Crystal  Space group  Case  Functional  Cell volume per atom [A^3/atom]  experimental value
AuCuIn2Bi4  P3m1  -1% biaxial strain in the (0001) plane  PET-OMat-S (machine-learned potential)  28  -
trigonal silver lithium iridium hydride AgLi2IrH6  P-3m1, #164  biaxial ε_∥ = +0.5%, (0001) plane  r2SCAN  11  -
tetragonal Cu1 P1 Te3  P4_2/mnm, #136  biaxial ε_∥ = -0.75%, (001) plane  PBEsol  26  -
MgCu2SiS4  Pmn21  +0.5% biaxial strain in the (001) plane  r2SCAN  19  unstrained MgCu2SiS4 (Pmn21): volume = 18.83 Å³/atom (293 K, diffraction)
tetragonal Nb2Co3Al3 intermetallic  P4mm, #99  +0.75% axial strain in the [110] direction  PET-MAD-S 1.6 (machine-learned potential)  14  -
tetragonal C1 Hf4 P1  I4_1md, #109  -  PBEsol  18  -
triclinic Cu4 Ge1 Hg2 S4 Se4 Si1  P1, #1  -  PET-MAD-S 1.6 (machine-learned potential)  21  -
tetragonal AuCu2Al intermetallic  P4/mmm, #123  -  r2SCAN  14  -
L12 Mn3Ge  Pm-3m, #221  -  LDA  11  -
cubic tin ditelluride  Fd-3m, #227  -  rSCAN  34  -
orthorhombic Fe2PtPd intermetallic  Pmmm, #47  -  PBEsol  13  -
rhombohedral Br3 I3 Rb2 Zr1  R-3m, #166  at a pressure of 1 GPa  HSE06  38  -
trigonal Hg6 S4 Se1 Te1  P3m1, #156  -2% axial strain in the [11-20] direction  PBEsol  27  -
tetragonal cesium rubidium iridium fluoride Cs2RbIrF6  I4/m, #87  -  PBEsol  20  -
orthorhombic beryllium silicon nitride  -  biaxial ε_∥ = +0.75%, (001) plane  PET-OMAD-S (machine-learned potential)  8  unstrained BeSiN2 (Pna21): volume = 8.36 Å³/atom (diffraction)
tetragonal C5 Hf2 Si3  I-4m2, #119  -  r2SCAN  12  -